SevenNet-0 (machine-learned potential) predicts that ordered Ba0.5Sr0.5O (R-3m, #166) (P2/m-ordered) has a V/N of 19.8 Å³ per atom.
GGA-PBEsol gives PtSn4-type IrSn4 ((001) biaxial strain, ε = +0.75%) a V/N of 22.8 Å³ per atom. In experiments on unstrained IrSn4 (I41/acd), the volume is 22.66 Å³/atom (diffraction).
EAM (force field) gives D022 TaAl3 a V/N of 16.8 Å³ per atom. In experiments on it, the volume is 15.75 Å³/atom (293 K, diffraction).
DFT-LDA gives Te8S (C2, #5) a V/N of 30.5 Å³ per atom.
PET-OMAD-S (machine-learned potential) predicts that Mg2CdZn2O5 (R3m) (+1.5% uniaxial strain along [0001]) has a V/N of 12.7 Å³ per atom.
PBE+D3(BJ) gives TaAsCl (R3m, #160) (at 2 GPa) a V/N of 18.6 Å³ per atom.
PET-OMat-S (machine-learned potential) predicts that M′-NdTaO4 has a V/N of 13.5 Å³ per atom. In experiments on NdTaO4 (C2/c), the volume is 13.12 Å³/atom (diffraction).
GGA-PBE predicts that Ag2Cu2Al (R3m, #160) (uniaxially strained by +2.4% along [0001]) has a V/N of 15.3 Å³ per atom.
MACE-MPA-0 (machine-learned potential) gives SrCaRu2O6 (I-42m) a V/N of 12.2 Å³ per atom.
MACE-MPA-0 (machine-learned potential) gives Hg2Cd2O3Te (P4/mmm, #123) a V/N of 19.4 Å³ per atom.
GGA-PBE predicts that TaVSe5 (Pm, #6) has a V/N of 33.8 Å³ per atom.
GGA-PBEsol gives Hf2TiVO8 (Cm, #8) a V/N of 13.1 Å³ per atom.
r²SCAN predicts that ThGd (Pm-3m, #221) (remark: not the ground state) has a V/N of 32.7 Å³ per atom.
GGA-PBE gives Au2Ge (Fd-3m, #227) a V/N of 20.1 Å³ per atom.
GGA-PBE predicts that GdCuSb2 (P4/nmm, #129) has a V/N of 23.4 Å³ per atom.
GGA-PBEsol predicts that In2PbP2 (Cmcm, #63) (uniaxially strained by +1.6% along [100]) has a V/N of 24.5 Å³ per atom.
GFN1-xTB (tight binding) predicts that ordered Sn0.125Ge0.875 (R3m, #160) ((0001) biaxial strain, ε = +3%) has a V/N of 26.2 Å³ per atom.
MACE-MPA-0 (machine-learned potential) gives RhCo11 (Pmm2, #25) ((100) biaxial strain, ε = +3%) a V/N of 11.7 Å³ per atom.
LAK gives AuSn8Sb (C222, #21) a V/N of 30.9 Å³ per atom.
DFT-LDA gives rock-salt RbCl a V/N of 32.5 Å³ per atom. In experiments on it, the volume is 35.60 Å³/atom (diffraction).
GFN1-xTB (tight binding) predicts that ordered Ge0.375Si0.625 (Cm, #8) has a V/N of 22.9 Å³ per atom.
SCAN gives PbGa2H2 (P-3m1, #164) a V/N of 15.7 Å³ per atom.
GGA-PBEsol gives orthorhombic BaTiO3 a V/N of 12.8 Å³ per atom. Experiment gives BaTiO3 (Amm2) a volume of 12.85 Å³/atom (diffraction).
SevenNet-l3i5 (machine-learned potential) gives NaLi2CuO2 (I4mm) (-3% biaxial strain in the (001) plane) a V/N of 11.7 Å³ per atom.
GFN1-xTB (tight binding) predicts that NbWMo2S8 (Imm2) (-0.5% biaxial strain in the (010) plane) (remark: doubtful: it relaxed to a cell whose proportions differ from the given one's by over 8%) has a V/N of 17.0 Å³ per atom.
GGA-PBE predicts that SnSi2 (P3m1) has a V/N of 25.0 Å³ per atom.
GGA-PBEsol gives TiNb5W2C4 (Pm, #6) a V/N of 13.2 Å³ per atom.
MACE-MPA-0 (machine-learned potential) predicts that ordered In0.5Ga0.25Al0.25Sb (Pmm2, #25) (uniaxially strained by +1% along [010]) has a V/N of 33.0 Å³ per atom.
PET-OMat-S (machine-learned potential) gives Sc3InN4 (C2/m) a V/N of 11.9 Å³ per atom.
PET-MAD-S 1.6 (machine-learned potential) predicts that ordered Ga0.5Al0.5N (R3m, #160) ((11-20) biaxial strain, ε = +2%) has a V/N of 11.3 Å³ per atom.
vdW-DF2 predicts that PbSnSeTe (P4/mmm, #123) has a V/N of 35.9 Å³ per atom.
GGA-PBEsol gives TiTaGeSi3 (C2, #5) a V/N of 14.5 Å³ per atom.